Lattice constant c: calculated and measured

trigonal K3NaCr2O8
- expt.: 7.521 Å (diffraction)
- calculated, DFT (PBE): 7.625 Å
- calculated, r2SCAN meta-GGA: 7.487 Å
- calculated, DFT (PBEsol): 7.485 Å

K2La2Ti3O10 (I4/mmm)
- expt.: 29.824 Å (Ruddlesden-Popper type)
- calculated, DFT (PBE): 30.05 Å

matlockite-type BiOCl
- expt.: 7.395 Å (tetragonal)
- expt.: 7.347 Å (tetragonal)
- calculated, DFT (PBE): 8.012 Å

K3AuSe2 (R-3c)
- expt.: 18.09 Å (diffraction)
- calculated, r2SCAN meta-GGA: 18.21 Å
- calculated, HSE06 hybrid DFT: 18.31 Å

hexagonal La2O3 (P-3m1)
- expt.: 6.136 Å (hexagonal, precipitate in Ti alloy)
- calculated, DFT-LDA: 5.95 Å
- calculated, DFT (PBEsol): 6.036 Å
- calculated, MS2: 6.079 Å
- calculated, r2SCAN meta-GGA: 6.12 Å
- calculated, DFT (PBE): 6.182 Å

GdAl3B4O12 (R32)
- expt.: 7.257 Å
- expt.: 7.257 Å (diffraction)
- calculated, PBE+U: 7.342 Å

TlBi2 (P6/mmm)
- expt.: 3.37 Å (hexagonal AlB2-type, powder XRD)
- calculated, DFT (PBE): 3.439 Å
- calculated, DFT (PBEsol): 3.356 Å
- calculated, r2SCAN meta-GGA: 3.442 Å

TiSb2 (I4/mcm)
- expt.: 5.8 Å (CuAl2 type (C16))
- expt.: 5.806 Å (C16)
- calculated, DFT (PBEsol): 5.707 Å
- calculated, r2SCAN meta-GGA: 5.801 Å
- calculated, DFT (PBE): 5.797 Å

quartz-type AlAsO4
- expt.: 11.228 Å (low-quartz type, single crystal, 300 K, single-crystal X-ray diffraction)
- calculated, DFT (PBE): 11.48 Å
- calculated, DFT (PBEsol): 11.33 Å

UNi2Si2 (I4/mmm)
- expt.: 9.514 Å (ThCr2Si2 type)
- calculated, DFT (PBEsol): 9.422 Å

LaNi2B2C (I4/mmm)
- expt.: 9.824 Å (298 K)
- expt.: 9.861 Å (298 K)
- expt.: 9.822 Å (diffraction)
- calculated, DFT (PBEsol): 9.724 Å
- calculated, DFT (PBE): 9.837 Å
- calculated, r2SCAN meta-GGA: 9.757 Å

C14 HfAl2
- expt.: 8.651 Å (Zn2Mg type)
- expt.: 8.674 Å (powder X-ray diffraction)
- expt.: 8.68 Å
- calculated, r2SCAN meta-GGA: 8.652 Å
- calculated, DFT (PBEsol): 8.64 Å
- calculated, PBE0: 8.678 Å
- calculated, DFT (PBE): 8.705 Å
- calculated, DFT-LDA: 8.546 Å

Y2CBr2 (R-3m)
- expt.: 29.125 Å (3-layer polytype)
- calculated, r²SCAN+D3(BJ): 29.14 Å
- calculated, HSE06+D3: 29.62 Å

perovskite KCuF3 (I4/mcm)
- expt.: 7.846 Å (tetragonal perovskite, 295 K)
- expt.: 7.852 Å (tetragonal distorted perovskite, X-ray diffraction)
- calculated, DFT (PBEsol): 7.835 Å
- calculated, HSE06 hybrid DFT: 7.841 Å
- calculated, r2SCAN meta-GGA: 7.812 Å
- calculated, PBE0: 7.837 Å
- calculated, DFT (PBE): 7.918 Å

LaMn4Al8 (I4/mmm)
- expt.: 5.16 Å (ThMn12 type)
- calculated, DFT (PBEsol): 5.134 Å
- calculated, DFT (PBE): 5.076 Å

PbTiO3 (P4mm)
- expt.: 4.151 Å (tetragonal)
- calculated, DFT (PBEsol): 4.177 Å
- calculated, DFT-LDA: 4.03 Å